DFT results

Compound & Symmetry & Functional & Computed E_gap [eV] & observed \\
\hline
ordered Hg0.2Cd0.8Te & R3m & evGW0 & 1.09 & Hg0.2Cd0.8Te (alloy, F-43m): band gap 1.05 eV (300 K, optical transmission) \\